When bismuth-site antimony (next to 6 Hf) in Hf3TiBi2P2 in P3m1 (on 1 of 8 sublattice sites) is calculated with rev-vdW-DF2, the density of states within about 0.4 eV of the Fermi level is 0.361 states/eV per atom. We ran DFT (r2SCAN) on the (0 0 1) FePt2 surface in I4_1/amd (11.5 Å thick layer) and found that its work function is 5.17 eV. We ran r2SCAN+SOC on the (110) surface of Ba2SrMg in P4mm (9.0 Å film) and found that its density of states within about 0.2 eV of the Fermi level is 1.352 states/eV per atom. When the (1 0 1) U2N2Te surface in I4/mmm (7.3 Å thick layer) is calculated with HISS, the magnetic moment is 0.80 μB/atom. When copper-site titanium in wurtzite-stannite MgCu2SiS4 (on 1 of 8 sublattice sites) is calculated with hybrid DFT (HSE06), the calculated widest gap near the Fermi level is 1.400 eV, the calculated gap between filled and empty levels is 0.589 eV, the net spin moment of the cell is 3 μB and the largest spin moment on one atom is 1.787 μB. In the lab, undoped MgCu2SiS4 (Pmn21) shows a band gap of 3.2 eV (powder, UV/Vis/NIR diffuse reflectance). We ran DFT (r2SCAN) on Au2Zn2In in I4/mmm and found that its density of states within about 0.2 eV of the Fermi level is 0.318 states/eV per atom. We ran hybrid DFT (HSE06) on antimony-site bismuth in HfTiSb in P4/nmm (on 1 of 8 sublattice sites) (remark: doubtful: it includes the strain energy of another functional's geometry) and found that its substitution energy is 1.19 eV. When the (10-11) surface of Ta2C in P-31m (10.1 Å film) is calculated with DFT (r2SCAN), the surface energy is 3.17 J/m2. We ran DFT (r2SCAN) on NbMoO5 in P4/nmm and found that its volume is 14.0 Å³/atom. When Co2Pt2NiAl in P4mm is calculated with DFT-PBEsol, the elastic constant C13 is 190.5 GPa, the elastic constant C33 is 254.9 GPa, the elastic constant C44 is 149.7 GPa, the largest spin moment on one atom is 1.874 μB, the Poisson's ratio (Hill average) is 0.301 and the longitudinal speed of sound in a polycrystal is 5.214 km/s. When Zr3PtNiAuZn3 in P3 is calculated with rev-vdW-DF2, the density of states within about 0.4 eV of the Fermi level is 0.628 states/eV per atom. When aluminum-site indium in V2Ir3Al in P4/mmm (on 1 of 4 sublattice sites) is calculated with r2SCAN+SOC, the substitution energy is 2.45 eV. We ran hybrid DFT (HSE06) on vanadium-site copper in scheelite-type YVO4 in I4_1/a (on 1 of 4 sublattice sites) (remark: doubtful) and found that its calculated widest gap near the Fermi level is 1.232 eV. Measurements on undoped YVO4 (I41/amd) find a band gap of 3.7 eV (phosphor host, Eu activated). When ScSH in P-6m2 is calculated with DFT-PBEsol, the volume is 12.0 Å³/atom. We ran hybrid DFT (HSE06) on Fe substituting for Ag in AgNCO in R-3 (1 in 6) and found that its lattice constant a is 16.62 Å, its lattice constant c is 5.632 Å, its mean distance from the doped site to its 2 nearest neighbours is 2.006 Å and its change in volume per atom is -3.058 %. When a two-dimensional crystal of Sb2OSSe in C2/m (number of layers: 1) is calculated with HSE06+D3, the ionization potential is 5.63 eV. When Pt substituting for W in WB in C2/c (1 in 14) is calculated with DFT (r2SCAN), the lattice constant a is 3.184 Å, the lattice constant b is 8.445 Å, the lattice constant c is 3.090 Å, the mean distance from the doped site to its 7 nearest neighbours is 2.377 Å and the change in volume per atom is 0.416 %. When molybdenum-site vanadium in 2H-MoSe2 (doped with 25% vanadium) is calculated with PBEsol+SOC (remark: doubtful: the moment doesn't fit the electron count, so bands are partly filled on this k-mesh), the net spin moment of the cell is 0.748 μB, the largest spin moment on one atom is 0.734 μB and the largest orbital moment on one atom, in size is 0.011 μB. We ran hybrid DFT (HSE06) on PbSnTe2 in P4/mmm and found that its calculated band gap is 0.47 eV. We ran DFT (r2SCAN) on rhodium-site silver (site 1 of 3) in La2Rh4Ge3Si in P-4m2 (on 1 of 16 sublattice sites) and found that its substitution energy is 1.72 eV. When Rb2PtBr2I4 in I4/mmm is calculated with hybrid DFT (HSE06), the calculated widest gap near the Fermi level is 1.224 eV and the calculated gap between filled and empty levels is 1.224 eV. When Pt substituting for Ni in Zr4NiP in P4/mcc (12.5% Pt) is calculated with DFT (r2SCAN), the lattice constant a is 6.471 Å, the lattice constant c is 5.346 Å, the mean distance from the doped site to its 10 nearest neighbours is 2.788 Å and the change in volume per atom is 0.577 %. We ran HISS on Co substituting for Mo in scheelite-type CaMoO4 in I41/a (1 in 4) (remark: doubtful) and found that its calculated widest gap near the Fermi level is 2.670 eV. When undoped CaMoO4 (I41/a) is measured, the band gap is 4.76 eV (single crystal, optical absorption edge). We ran vdW-DF on the (0 0 1) HgP2 surface in P4_32_12 (9.8 Å thick layer) and found that its ionization potential is 4.55 eV. When the (10-10) CmCl3 surface in P6_3/m (19.1 Å thick layer) is calculated with HSE12, the largest spin moment on one atom is 6.794 μB. When Au6MgCu7 in Amm2 is calculated with DFT (r2SCAN) (remark: doubtful: the cell and its end members may not have kept one structure), the energy of mixing from Au3Mg4 and Au3Cu4 in the I4/mmm structure is 4.700 meV/atom. When La5YAg4 in P4/mmm is calculated with DFT-PBEsol, the formation energy is -0.17 eV/atom. We ran hybrid DFT (HSE06) on the (1 0 0) NaCd2InS4 surface in I-42m (9.0 Å thick layer) and found that its calculated band gap is 2.36 eV. We ran DFT-PBEsol on the (1 1 0) AcSCl surface in F-43m (17.2 Å thick layer) and found that its surface energy is 0.50 J/m2. When Pt2In3 in P-3m1 is calculated with MS0, the density of states within about 0.4 eV of the Fermi level is 0.223 states/eV per atom. We ran SevenNet-0 (machine-learned potential) on In substituting for Pb in SrPb2Te3 in C2/m (1 in 10) and found that its substitution energy is 0.37 eV. We ran mBEEF on neutral platinum on the indium site in V6PtIn in Pm-3 (32-atom supercell, elemental reference states) (remark: doubtful: it includes the strain energy of another functional's geometry) and found that its formation energy is -2.58 eV.